DFT results

## HfZr3N4 (#65)
MACE-MPA-0 (machine-learned potential) results
volume: 12.1 Å³ per atom

## CoPtSi2 (Pm)
PBEsol results
density of states within about 0.4 eV of the Fermi level: 0.255 states/eV per atom

## ZrGeO4 (Cmmm)
PBE+U results
volume: 11.5 Å³ per atom
experiment: ZrGeO4 (I41/a): volume 10.41 Å³/atom (diffraction)

## La2NiAlO6 (#123)
revPBE results
remark: doubtful
magnetic moment: 0.04 μB per atom

## GeHfO2S (#123)
r2SCAN results
remark: doubtful
hole mass (harmonic mean over directions): 1.796 m_e

## EuCrSi3 (#186)
PBE+U results
lattice constant a: 6.010 Å
lattice constant c: 5.544 Å

## h-BN (#194)
r2SCAN results
theoretical band gap: 4.11 eV
experiment: band gap 6.4 eV (hexagonal, approximate)

## HfWN (#8)
PET-MAD-S 1.6 (machine-learned potential) results
shear modulus (Hill average): 118.0 GPa
Young's modulus (Hill average): 308.0 GPa

## Ni2Cu3Al3 (#12), cell parameters taken from Ag2Cu3Al3
vdW-DF-cx results
density of states within about 0.2 eV of the Fermi level: 0.457 states/eV per atom

## NaLiTaNbO6 (#146), uniaxially strained by +3.6% along [0001], zero transverse strain
PBE results
remark: doubtful
electron effective mass: 2.89 electron masses

## Ta3SnS6 (#193), -2% biaxial strain parallel to (11-20)
PBEsol results
volume: 19.9 Å³ per atom

## Ge3Si3N8 (#159), +3% biaxial strain parallel to (0001)
MACE-MPA-0 (machine-learned potential) results
energy relative to the unstrained cell: 23.38 meV/atom
mean in-plane stress, positive in tension: 10.38 GPa

## HfZr7N8 (C2/m), -2.25% biaxial strain in the (001) plane
MACE-MPA-0 (machine-learned potential) results
energy relative to the unstrained cell: 15.96 meV/atom
mean in-plane stress, positive in tension: -9.589 GPa

## CdHgSe2 (P-4m2)
LDA results
volume: 27.8 Å³ per atom

## 2H-SiC (#186), +0.5% biaxial strain parallel to (0001)
Tersoff (force field) results
volume: 10.2 Å³ per atom
experiment: unstrained SiC (P63mc): volume 10.34 Å³/atom (diffraction)

## ScAlO3 (#155)
rigid-ion Morse (force field) results
volume: 10.1 Å³ per atom
experiment: ScAlO3 (Pnma): volume 9.30 Å³/atom (283 K, diffraction)